- hexagonal AlTi₂ (space group P6̄2m): SOGGA (remark: without LO-TO splitting) maximum zone-center phonon frequency (no LO-TO splitting) 380 cm⁻¹
- monoclinic AsSeCl (space group C2/m): PET-MAD-S 1.6+D3(BJ) (machine-learned potential) (remark: without LO-TO splitting) maximum zone-center phonon frequency (no LO-TO splitting) 271 cm⁻¹
- Ru2Rh4In5Ga (space group I4mm), +3% uniaxial strain along [110], other dimensions held: PET-MAD-S 1.6 (machine-learned potential) (remark: without LO-TO splitting) maximum zone-center phonon frequency (no LO-TO splitting) 216 cm⁻¹
- TaMoCN (space group P-3m1): PET-MAD-S 1.6 (machine-learned potential) (remark: without LO-TO splitting) maximum zone-center phonon frequency (no LO-TO splitting) 592 cm⁻¹
- orthorhombic CdAuAgMgCa (space group C222₁), constrained to the CaMgAgAuZn lattice: r2SCAN (remark: without LO-TO splitting) maximum zone-center phonon frequency (no LO-TO splitting) 266 cm⁻¹
- Ni2SiO4 (space group Fd-3m), +3% biaxial strain in the (111) plane, other dimensions held: PBEsol (remark: without LO-TO splitting) maximum zone-center phonon frequency (no LO-TO splitting) 744 cm⁻¹; vs measured: unstrained Ni2SiO4 (Fd-3m): highest zone-centre phonon = 848 cm⁻¹ (Raman)
- orthorhombic AlIrS (space group Pmn2₁): SOGGA (remark: without LO-TO splitting) maximum zone-center phonon frequency (no LO-TO splitting) 455 cm⁻¹
- orthorhombic ordered Hg₀.₂₅Mg₀.₇₅Te (space group Amm2), uniaxial [001] strain of +2%: r2SCAN (remark: without LO-TO splitting) maximum zone-center phonon frequency (no LO-TO splitting) 280 cm⁻¹
- Ga4PAsSb2 (space group I-4): PBEsol (remark: without LO-TO splitting) maximum zone-center phonon frequency (no LO-TO splitting) 340 cm⁻¹
- cubic AlYF₆ (space group Fm3̄m), ε_biax = +1.5% in the (001) plane: r2SCAN (remark: without LO-TO splitting) maximum zone-center phonon frequency (no LO-TO splitting) 636 cm⁻¹
- rhombohedral Mg₂CdS₂Se (space group R3m), at 8 gigapascals: PBEsol (remark: without LO-TO splitting) maximum zone-center phonon frequency (no LO-TO splitting) 396 cm⁻¹
- rhombohedral MgPbC₂O₆ (space group R3̄): PBEsol (remark: without LO-TO splitting) maximum zone-center phonon frequency (no LO-TO splitting) 1424 cm⁻¹
- orthorhombic CdRh₂Pt (space group Cmmm): HSE03 (remark: without LO-TO splitting) maximum zone-center phonon frequency (no LO-TO splitting) 239 cm⁻¹
- CaTiN2 (space group Pmmn): r2SCAN (remark: without LO-TO splitting) maximum zone-center phonon frequency (no LO-TO splitting) 846 cm⁻¹
- orthorhombic GaZnHfMg (space group Pmmm), ε_biax = +0.75% in the (010) plane: r2SCAN (remark: without LO-TO splitting) maximum zone-center phonon frequency (no LO-TO splitting) 294 cm⁻¹
- orthorhombic ordered Hf₀.₅Ti₀.₅N (space group Pmmn): PET-OMat-S (machine-learned potential) (remark: without LO-TO splitting) maximum zone-center phonon frequency (no LO-TO splitting) 556 cm⁻¹